Simulation summary

PdCu₂Au₂ (Cmc2₁) by r2SCAN -> volume 14.8 Å³/atom
V4ZnAlC2 (P-6m2) by r2SCAN -> volume 11.8 Å³/atom
V₅Ge₃ (I4/mcm) by r2SCAN -> volume 13.8 Å³/atom [lab value: V5Ge3 (P63/mcm): volume 14.23 Å³/atom (diffraction)]
Sc₂MgRh₂ (P4/mbm) by r2SCAN -> volume 18.1 Å³/atom
Sr₂Pt₂Bi₃ (C2/m) by r2SCAN+rVV10 -> volume 27.0 Å³/atom
CeIr₃ (R-3m) by r2SCAN -> volume 17.8 Å³/atom [lab value: volume 17.65 Å³/atom (diffraction)]
Li₂InSbS₄ (P2/m) by r2SCAN -> volume 19.6 Å³/atom
C₂₀H₁₇F₅N₂O₂ (P1) by r2SCAN+rVV10 -> volume 9.3 Å³/atom [lab value: volume 10.54 Å³/atom (293 K, diffraction)]
Sr2LaCu3O7 (Pmmm) by r2SCAN -> volume 13.0 Å³/atom
RhPt₃Sn₂ (Pmc2₁) by r2SCAN -> volume 16.9 Å³/atom
HfPd₂Ga₂ (Pmmn) by r2SCAN -> volume 16.2 Å³/atom
Pd3CuZn2 (Cmmm) by r2SCAN -> volume 13.6 Å³/atom
HfNb₃Ru₄ (Pmmm) by r2SCAN -> volume 16.1 Å³/atom
LaI₄ (P-1) by r2SCAN+rVV10 -> volume 42.9 Å³/atom
Rb2CeScSe4 (P2/m) by r2SCAN+rVV10 -> volume 30.1 Å³/atom
Pd₃Au₂Sb (Cmmm) by r2SCAN -> volume 16.9 Å³/atom
RbGa₃ (I-4m2) by r2SCAN -> volume 24.7 Å³/atom
PrNdCl₃ (C2/m) by r2SCAN+rVV10 -> volume 28.9 Å³/atom
Ba3Pa2O5N2 (I4/mmm) by r2SCAN -> volume 18.6 Å³/atom
CaSnBi (Cmcm) by r2SCAN+rVV10 -> volume 28.7 Å³/atom
CeFe₂Al₈ (Pbam) by r2SCAN -> volume 16.3 Å³/atom
TaAl (P2₁/m) by r2SCAN -> volume 16.6 Å³/atom
La₄Y₁₅Sc (P4/mmm) by r2SCAN -> volume 34.1 Å³/atom
BaCa₂F₆ (C2/m) by r2SCAN -> volume 19.2 Å³/atom
MgZr4Rh5 (P4/mmm) by r2SCAN -> volume 17.2 Å³/atom
V₄ReRu (P4/mmm) by r2SCAN -> volume 13.4 Å³/atom
Sc₂Mg₂PdPt₂Zn (P-4m2) by r2SCAN -> volume 16.8 Å³/atom
Ag₃Zn₂In₂ (P-1) by r2SCAN -> volume 18.8 Å³/atom
Hf₆CrSb₂ (P-62m) by r2SCAN -> volume 21.0 Å³/atom
Na3CmCl6 (R3) by r2SCAN+rVV10 -> volume 26.0 Å³/atom
Ta₃Ni₂Si (Fd-3m) by r2SCAN -> volume 14.3 Å³/atom
UReB4 (Cmmm) by r2SCAN -> volume 10.3 Å³/atom